* TiTaCoAl$_3$ (010) (#38), 5.6 Å film: MACE-MPA-0 (machine-learned potential) specific surface energy 1.82 J/m²
* Y$_3$Th (#221): PET-MAD-S 1.6 (machine-learned potential) bulk elastic modulus 35 GPa
* bcc Fe (Im-3m), (111) surface, 8.9 Å film: LDA (remark: doubtful: it includes the strain energy of another functional's geometry) specific surface energy 3.47 J/m²; vs experiment: Fe (bcc, Im-3m): mean surface energy 2.1 J/m²
* NaI (Fm-3m), (110) surface, 6.8 Å film: HSE06 VBM depth below vacuum 6.11 eV; vs experiment: NaI (Fm-3m): ionisation energy 7.26 eV (photoelectric threshold)
* SnBiSbTe$_4$ (#160): rev-vdW-DF2 unit-cell parameter a 4.402 Å, unit-cell edge length c 41.71 Å, calculated density 6.831 g cm⁻³, average distance from each atom to its closest neighbor 3.097 Å, mean layer spacing 13.90 Å
* hexagonal PtPb (10$\bar{1}$0), 3.7 Å film: PBEsol average distance from each atom to its closest neighbor 2.754 Å, extent of the slab's atomic coordinates along the surface normal 2.206 Å, shortest nearest-neighbor distance 2.736 Å
* bismuth telluride (#166): r²SCAN+D3(BJ) average volume per atom 35.1 Å³/atom; vs experiment: volume 33.87 Å³/atom (diffraction)
* Hg$_3$SeTe$_2$ (11$\bar{2}$0) (#156), 4.5 Å film: HSE06 VBM depth below vacuum 5.53 eV
* barium hexafluoroplumbate (#166), neutral F interstitial (F$_{\mathrm{i}}$), under +1.6% of biaxial strain in the (0001) plane, 24-atom cell, from the pure elements: PBEsol defect formation energy 0.78 eV
* MgSnO2 (P21/m), (010) surface, 3.6 Å film: MACE-MPA-0 (machine-learned potential) specific surface energy 0.66 J/m²
* Hg2Zr2P3Cl3 (C2/m): PBE+D3(BJ) average volume per atom 22.6 Å³/atom
* Cd3MgZn2Te6 (P31m): HSE06@PBE calculated band gap 1.92 eV
* ordered Ba$_{0.5}$Ca$_{0.5}$MgZn (#38): PBE N(E) within ~0.4 eV of E$_F$ 0.653 states/eV per atom
* ordered Sn$_{0.5}$Ge$_{0.5}$Se$_{0.5}$Te$_{0.5}$ (#6), free-standing 2D crystal, 2 layers: rev-vdW-DF2 (remark: doubtful) E$_{vac}$ − E$_{CBM}$ 3.66 eV
* ordered In$_{0.75}$Ga$_{0.25}$P (010) (#8), 10.2 Å film: r²SCAN average distance from each atom to its closest neighbor 2.444 Å, extent of the slab's atomic coordinates along the surface normal 8.790 Å, shortest nearest-neighbor distance 2.322 Å
* Nb2CN (Amm2): PBE N(E) within ~0.4 eV of E$_F$ 0.505 states/eV per atom